Within hybrid DFT (HSE06), Y substituting for W in wolframite-type MgWO4 (space group P2/c) (1 in 8) is found to have a calculated largest spacing between adjacent energy levels near the Fermi level of 2.225 eV, a calculated gap between the highest occupied and lowest unoccupied levels of 1.851 eV, a total spin moment per cell of 3 μ_B and a highest spin moment of any atom of 0.803 μ_B. In the lab, MgWO4 (P2/c) shows an optical gap of 4.17 eV (at an unstated temperature, by ultraviolet–visible spectroscopy, on a sample made by solid-state reaction).
rhombohedral sodium niobate (space group R3c) was studied in TPSSh, where its calculated largest spacing between adjacent energy levels near the Fermi level equals 3.659 eV and its calculated gap between the highest occupied and lowest unoccupied levels equals 3.659 eV. As measured, NaNbO3 (Pbcm) has a band gap of 3.4 eV (photoconductivity).
MgFeAlO4 (space group Imma) was studied in hybrid DFT (HSE06), where its calculated largest spacing between adjacent energy levels near the Fermi level equals 4.133 eV, its calculated gap between the highest occupied and lowest unoccupied levels equals 4.133 eV and its highest spin moment of any atom equals 4.162 μ_B.
Ba substituting for Y in orthorhombic LaYO3 (space group Pnma) (25% Ba) was studied in DFT (r2SCAN), where its calculated largest spacing between adjacent energy levels near the Fermi level equals 3.534 eV and its calculated gap between the highest occupied and lowest unoccupied levels equals 0.923 eV.
MgZnSe2 (space group Cm) was studied in SCAN, where its calculated largest spacing between adjacent energy levels near the Fermi level equals 2.343 eV and its calculated gap between the highest occupied and lowest unoccupied levels equals 2.343 eV.
Within hybrid DFT (HSE06), Bi_Se in MgTl2SiSe4 (space group I-42m) (1 out of 16) (remark: doubtful: a hybrid seldom loses a moment, so this one has probably kept a false state from its start) is found to have a calculated largest spacing between adjacent energy levels near the Fermi level of 0.427 eV, a calculated gap between the highest occupied and lowest unoccupied levels of 0.000 eV, a total spin moment per cell of 0.000 μ_B and a highest spin moment of any atom of 0.000 μ_B.
Within hybrid DFT (HSE06), Se_I (next to 3 K, 2 Na and 1 Tl) in K2NaTlI4 (space group P2/m) (1 out of 16) is found to have a calculated largest spacing between adjacent energy levels near the Fermi level of 2.694 eV, a calculated gap between the highest occupied and lowest unoccupied levels of 1.138 eV, a total spin moment per cell of 1 μ_B and a highest spin moment of any atom of 0.404 μ_B.
Within HSEsol, Sn_W in zinc tungstate (space group P2/c) (1 out of 4) is found to have a calculated largest spacing between adjacent energy levels near the Fermi level of 2.433 eV, a calculated gap between the highest occupied and lowest unoccupied levels of 1.874 eV, a total spin moment per cell of 2 μ_B and a highest spin moment of any atom of 0.734 μ_B.
Within hybrid DFT (HSE06), Ge_As (site 2 of 3) in Ga8PAs5Sb2 (space group Pmm2) (1 out of 10) is found to have a calculated largest spacing between adjacent energy levels near the Fermi level of 0.846 eV and a calculated gap between the highest occupied and lowest unoccupied levels of 0.000 eV.
Within hybrid DFT (HSE06), Hf_Sc in ScAl3C3 (space group P63/mmc) (1 out of 6) is found to have a calculated largest spacing between adjacent energy levels near the Fermi level of 0.574 eV and a calculated gap between the highest occupied and lowest unoccupied levels of 0.000 eV.
InMnBr3 (space group Pnma) was studied in DD-r²SCANH, where its calculated largest spacing between adjacent energy levels near the Fermi level equals 3.104 eV, its calculated gap between the highest occupied and lowest unoccupied levels equals 3.104 eV and its highest spin moment of any atom equals 4.657 μ_B.
Substitutional vanadium on the tin site in cadmium metastannate (space group Pnma) (1 out of 8) was studied in DD-r²SCANH (remark: doubtful), where its calculated largest spacing between adjacent energy levels near the Fermi level equals 3.160 eV. When undoped CdSnO3 (Pnma) is measured, the optical gap is 3.0 eV (at an unstated temperature).
Sn_Ti in titanium dioxide-II (1 out of 8) was studied in DD-RSH-CAM, where its calculated largest spacing between adjacent energy levels near the Fermi level equals 4.980 eV and its calculated gap between the highest occupied and lowest unoccupied levels equals 4.980 eV. As measured, TiO2 (Pbcn) has a band gap of 3.18 eV (powder, nanostructure, valence-loss EELS and UV-VIS diffuse reflectance).
Within DD-RSH-CAM, AgGaSnS4 (space group I-4) is found to have a calculated largest spacing between adjacent energy levels near the Fermi level of 3.078 eV and a calculated gap between the highest occupied and lowest unoccupied levels of 3.078 eV.
Within HSE06+SOC, neutral H_i in Cs2PbCl2At2 (space group I4/mmm) (periodic cell with 35 atoms) (remark: doubtful: the k-points may have missed a band edge, or a crossing of bands) is found to have a calculated largest spacing between adjacent energy levels near the Fermi level of 2.443 eV and a calculated gap between the highest occupied and lowest unoccupied levels of 2.443 eV.
Within HSE06+D3(BJ), Br substituting for S (next to 1 Zn) in Zn2In2S5 (space group R3m) (1 in 20) is found to have a calculated largest spacing between adjacent energy levels near the Fermi level of 0.884 eV and a calculated gap between the highest occupied and lowest unoccupied levels of 0.000 eV. Experiment gives undoped Zn2In2S5 (IIIa, R3m) a band gap of 2.7 eV (300 K, direct, E perpendicular to c, absorption).
Ga substituting for Mo in scheelite-type BaMoO4 (space group I41/a) (25% Ga) was studied in DFT (PBEsol), where its calculated largest spacing between adjacent energy levels near the Fermi level equals 3.276 eV and its calculated gap between the highest occupied and lowest unoccupied levels equals 0.000 eV. Experiment gives BaMoO4 (I41/a) an optical gap of 4.43 eV (at an unstated temperature, by optical absorption, on a single crystal).
Within hybrid DFT (HSE06), Na_Y in fergusonite yttrium orthovanadate (1 out of 4) (remark: doubtful: the moment doesn't fit the electron count, so bands are partly filled on this k-mesh) is found to have a calculated largest spacing between adjacent energy levels near the Fermi level of 3.483 eV, a calculated gap between the highest occupied and lowest unoccupied levels of 0.000 eV, a total spin moment per cell of 1 μ_B and a highest spin moment of any atom of 0.318 μ_B. Experimentally, undoped YVO4 (I41/amd) has a band gap of 3.7 eV (phosphor host, Eu activated).
Within DFT (r2SCAN), Zr_Hf in NaLaHf2O6 (space group Imm2) (1 out of 8) is found to have a calculated largest spacing between adjacent energy levels near the Fermi level of 4.601 eV and a calculated gap between the highest occupied and lowest unoccupied levels of 4.601 eV.
K3PtH5 (space group P4/mbm) was studied in r²SCANh, where its calculated largest spacing between adjacent energy levels near the Fermi level equals 4.141 eV and its calculated gap between the highest occupied and lowest unoccupied levels equals 4.141 eV.
Mg2ZnBN3 (space group P63/mmc) was studied in DFT (PBEsol), where its calculated largest spacing between adjacent energy levels near the Fermi level equals 0.870 eV and its calculated gap between the highest occupied and lowest unoccupied levels equals 0.870 eV.
Na2MgAlF7 weberite was studied in hybrid DFT (HSE06), where its calculated largest spacing between adjacent energy levels near the Fermi level equals 9.188 eV and its calculated gap between the highest occupied and lowest unoccupied levels equals 9.188 eV.
C_O in cubic antiperovskite Ca3GeO (space group Pm-3m) (1 out of 8) was studied in DFT (r2SCAN) (remark: doubtful: the moment doesn't fit the electron count, so bands are partly filled on this k-mesh), where its calculated largest spacing between adjacent energy levels near the Fermi level equals 0.219 eV and its calculated gap between the highest occupied and lowest unoccupied levels equals 0.000 eV. In the lab, Ca3GeO (Imma) shows an optical gap of 0.8 eV (from a Tauc plot for a direct gap, at room temperature, by diffuse reflectance, on a pressed powder).
In2GaP2As (space group Cm) was studied in hybrid DFT (HSE06), where its calculated largest spacing between adjacent energy levels near the Fermi level equals 1.191 eV and its calculated gap between the highest occupied and lowest unoccupied levels equals 1.191 eV.
Within DD-r²SCANH, Ga4P2AsSb (space group P-4m2) is found to have a calculated largest spacing between adjacent energy levels near the Fermi level of 1.279 eV and a calculated gap between the highest occupied and lowest unoccupied levels of 1.279 eV.
Within DD-RSH-CAM, Sn4GeTe5 (space group I4) is found to have a calculated largest spacing between adjacent energy levels near the Fermi level of 0.682 eV and a calculated gap between the highest occupied and lowest unoccupied levels of 0.682 eV.
Within DD-r²SCANH, K2CdN12 (space group C2/m) is found to have a calculated largest spacing between adjacent energy levels near the Fermi level of 6.432 eV and a calculated gap between the highest occupied and lowest unoccupied levels of 6.432 eV.
Within DFT (r2SCAN), neutral Zn_i in Cd5ZnS2Se4 (space group Cm) (periodic cell with 36 atoms) is found to have a calculated largest spacing between adjacent energy levels near the Fermi level of 0.637 eV and a calculated gap between the highest occupied and lowest unoccupied levels of 0.000 eV.
Sn5S6Se4 (space group P3m1) was studied in DFT (r2SCAN), where its calculated largest spacing between adjacent energy levels near the Fermi level equals 0.951 eV and its calculated gap between the highest occupied and lowest unoccupied levels equals 0.951 eV. As measured, SnS1.2Se0.8 (alloy, P-3m1) has a band gap of 1.71 eV (300 K, piezoreflectance).
Within DFT (r2SCAN), Be_Ga in wurtzite gallium nitride (space group P63mc) (1 out of 18) is found to have a calculated largest spacing between adjacent energy levels near the Fermi level of 2.524 eV and a calculated gap between the highest occupied and lowest unoccupied levels of 0.000 eV. Experimentally, undoped GaN (P63mc) has a band gap of 3.3 eV (0 K, direct).
K3YCl6 (space group R-3) was studied in DFT (r2SCAN), where its calculated largest spacing between adjacent energy levels near the Fermi level equals 5.987 eV and its calculated gap between the highest occupied and lowest unoccupied levels equals 5.987 eV.
Within hybrid DFT (HSE06), Cs2CoS2F (space group P-3m1) is found to have a calculated largest spacing between adjacent energy levels near the Fermi level of 2.148 eV and a calculated gap between the highest occupied and lowest unoccupied levels of 2.148 eV.